DFT results

crystal & space group & system & theory & volume per atom [Å³/atom] & lab value \\
\hline
orthorhombic Tm2PbS4 & No. 62 & - & r2SCAN+rVV10 & 23.5 & - \\
orthorhombic Al3ZnTi2 & No. 65 & - & DFT (r2SCAN) & 15.5 & - \\
orthorhombic Ga6Ba5O14 & No. 36 & - & hybrid DFT (HSE06) & 16.3 & - \\
tetragonal GaNaTe2 & No. 140 & - & r2SCANh & 29.1 & - \\
orthorhombic Ni4CoY & No. 65 & - & DFT (r2SCAN) & 13.4 & - \\
monoclinic tin sesquioxide (Sn2O3) & No. 14 & - & DFT (r2SCAN) & 15.4 & - \\
triclinic CoAgF6 & No. 2 & - & r2SCAN+U & 13.1 & - \\
tetragonal CuRh4Sc3 & No. 123 & - & DFT (r2SCAN) & 15.4 & - \\
cristobalite-like GeSe2 & I-42d & - & r2SCAN+rVV10 & 27.1 & - \\
orthorhombic GaCd2AgS4 & No. 31 & - & DFT (r2SCAN) & 23.4 & volume = 23.30 Å³/atom (293 K, diffraction) \\
orthorhombic FeHfP & No. 62 & - & r2SCAN+rVV10 & 13.9 & - \\
AgCu2PSe4 & I-42m & - & hybrid DFT (HSE06) & 22.1 & - \\
monoclinic platinum(II) sulfate (PtSO4) & No. 15 & - & hybrid DFT (HSE06) & 15.1 & - \\
triclinic LaSeS5 & No. 1 & - & r2SCAN+rVV10 & 26.3 & - \\
hexagonal Ir5La & No. 191 & - & DFT (r2SCAN) & 17.8 & volume = 17.68 Å³/atom (diffraction) \\
Zn2SeS & R3m & - & hybrid DFT (HSE06) & 21.5 & - \\
α-cristobalite germania & - & - & DFT (r2SCAN) & 14.7 & GeO2 (P42/mnm): volume = 9.22 Å³/atom (diffraction) \\
AgGa5Se4S4 & P-4 & - & DFT (r2SCAN) & 23.2 & - \\
tetragonal bismuth oxide bromide & No. 129 & - & HSE06+D3 & 20.0 & volume = 20.64 Å³/atom (diffraction) \\
hexagonal AlNi6V & No. 194 & - & DFT (r2SCAN) & 10.8 & - \\
orthorhombic Pb23CaO24 & No. 38 & - & HSE06+D3 & 19.0 & - \\
Ge2Te3 & C2/m & - & DFT (r2SCAN) & 38.2 & - \\
Mg3Rh2Cd3 & P-62m & - & DFT (r2SCAN) & 18.1 & - \\
Zr7Ti(P2O7)8 & P-1 & - & PBE0 & 14.8 & - \\
hcp Mg & P63/mmc & no spin & DFT (r2SCAN) & 22.4 & Mg (P63/mmc): volume = 23.24 Å³/atom (diffraction) \\
Y2CuGeBi & P63/mmc & - & DFT (r2SCAN) & 23.8 & - \\
CaTa2Ir2 & I4/mmm & - & DFT (r2SCAN) & 20.6 & - \\
triclinic MoLiS2 & No. 2 & - & r2SCAN+rVV10 & 15.2 & volume = 15.02 Å³/atom (diffraction) \\
monoclinic Ba2SiSe4 & No. 11 & - & r2SCAN+rVV10 & 30.0 & - \\
monoclinic W7Zr24MnN48 & No. 8 & - & DFT (r2SCAN) & 12.4 & - \\
SmAl3(BO3)4 & R32 & - & DFT (r2SCAN) & 9.1 & - \\
orthorhombic YTe2S & No. 63 & - & r2SCAN+D4 & 26.9 & - \\